Computed values

Experimentally, CsSnCl3 (Pm-3m) has an ionisation energy of 6.44 eV (film, UPS aligned with DFT DOS).
Task: estimate the hybrid DFT (HSE06) result for the (011) monoclinic cesium tin chloride surface [No. 14] (Cl termination above Sn, Cl and Sn, from the bulk band edges).
Answer: VBM depth below vacuum 6.45 eV

Q: What does hybrid DFT (HSE06) give for the (10-1) monoclinic CaBi2O4 surface [No. 12] (O termination above O and Bi, from the bulk band edges)?
A: The VBM depth below vacuum is 6.78 eV.

Q: What does hybrid DFT (HSE06) give for the (001) monoclinic Sr2ScSbO6 surface (Sr2O2 termination above 2 O, from the bulk band edges)?
A: The VBM depth below vacuum is 5.16 eV.

Task: estimate the hybrid DFT (HSE06) result for the (10-1) surface of BaSrTiSe4 [P21/m] (ending in Sr over Se, from the bulk band edges).
Answer: VBM depth below vacuum 4.93 eV

Q: What does hybrid DFT (HSE06) give for the (001) facet of monoclinic NaSrBO3 (sodium strontium orthoborate) [No. 14] (Na termination above O, from the bulk band edges)?
A: The VBM depth below vacuum is 5.14 eV.

Q: What does hybrid DFT (HSE06) give for the (110) monoclinic YScGeO5 surface [No. 15] (O termination above YGeO, from the bulk band edges)?
A: The VBM depth below vacuum is 7.23 eV.

Task: estimate the r2SCAN+rVV10 result for the (100) monoclinic C3H12Li2N6O7S surface [No. 15] (H termination above HON, from the bulk band edges).
Answer: VBM depth below vacuum 6.19 eV

Q: What does r2SCAN+U give for the (111) monoclinic Ca2BiFeO6 surface [No. 12] (O termination above O and O, from the bulk band edges)?
A: The VBM depth below vacuum is 5.94 eV.

Q: What does DFT (r2SCAN) give for the (011) surface of LiSCN [Pnma] (ending in S over Li, from the bulk band edges)?
A: The VBM depth below vacuum is 6.06 eV.

Task: estimate the hybrid DFT (HSE06) result for the (001) monoclinic BiAsN surface [No. 8] (Bi termination above As, from the bulk band edges).
Answer: VBM depth below vacuum 4.03 eV

Q: What does DFT (r2SCAN) give for the (11-20) alpha-uranium oxytetrafluoride surface (2 F termination above F, from the bulk band edges)?
A: The VBM depth below vacuum is 9.73 eV.

When Nb2O5 (phase not stated) is measured, the ionisation energy is 7.79 eV.
Q: What does DFT (r2SCAN) give for the (001) B-niobium pentoxide surface [No. 15] (O termination above O, from the bulk band edges)?
A: The VBM depth below vacuum is 8.15 eV.

Q: What does r2SCAN+U give for the (011) orthorhombic Sc3WO7 surface [No. 20] (2.5 O (out of 3 O) termination above 2 O, from the bulk band edges)?
A: The VBM depth below vacuum is 5.44 eV.

Q: What does DFT (r2SCAN) give for the (110) tetragonal Cu4CdZnSn2S8 surface [No. 111] (CdZnSn2S4 termination above Cu4S4, from the bulk band edges)?
A: The VBM depth below vacuum is 5.29 eV.

Q: What does DFT (r2SCAN) give for the (10-10) surface of LiMg(NH3)2(BH4)3 [P63/m] (ending in 2 H over H, from the bulk band edges)?
A: The VBM depth below vacuum is 6.40 eV.

Q: What does r2SCAN+rVV10 give for the (001) surface of BaGa2Se4 [Cccm] (ending in half a plane of Ba over Se, from the bulk band edges)?
A: The VBM depth below vacuum is 4.29 eV.